DFT results

ReSTe (R3m), 2D form, layer count 2
functional: PBE+D3(BJ)
remark: doubtful
electron work function: 4.59 eV

NbSeTe (P-3m1), 2D form, layer count 2
functional: PBE+D3(BJ)
electron work function: 4.98 eV

TiSi (titanium monosilicide) (Cmmm), (010) slab, t_film = 8.2 Å
functional: LDA
electron work function: 3.82 eV

NbWB2(010) surface (Amm2), t_film = 4.8 Å
functional: PBE
electron work function: 4.24 eV

cubic scandium(III) nitride(001) surface, t_film = 13.4 Å
functional: PBEsol
electron work function: 3.59 eV

Si2CGe(100) surface (P-4m2), t_film = 5.2 Å
functional: PBE
electron work function: 4.72 eV

MoSe2 (molybdenum(IV) selenide), niobium dopant on a molybdenum site in a sheet, x_Nb = 25%
functional: WC
electron work function: 5.47 eV

Ni2AlAs(010) surface (Pmc21), t_film = 5.7 Å
functional: PBE
electron work function: 4.59 eV

bcc columbium(111) surface, t_film = 6.6 Å
functional: optB88-vdW
electron work function: 3.87 eV
experimental value: work function = 4.36 eV (bcc, single crystal, (111) face)

D019 Mg3Sn(0001) surface, t_film = 5.1 Å
functional: LDA
electron work function: 3.98 eV

fcc iridium(001) surface (Fm-3m), t_film = 7.7 Å
functional: PBEsol
electron work function: 5.69 eV
experimental value: work function = 5.86 eV ((001) face, photoemission in a two-photon photoemission setup)

PtGe2 (platinum digermanide) (Pnnm), (010) slab, t_film = 9.3 Å
functional: r²SCAN
electron work function: 4.77 eV

Zn2Al5(100) surface (C2/m), t_film = 9.4 Å
functional: rev-vdW-DF2
electron work function: 4.18 eV

SrCu2Ge2(100) surface (I4/mmm), t_film = 4.2 Å
functional: PBEsol
electron work function: 3.60 eV

CuSnP2(110) surface (I-42d), t_film = 3.9 Å
functional: LDA
electron work function: 5.43 eV

HfTiGeSi3 (C2), (100) surface, 4.3 Å film
functional: PBE
electron work function: 4.22 eV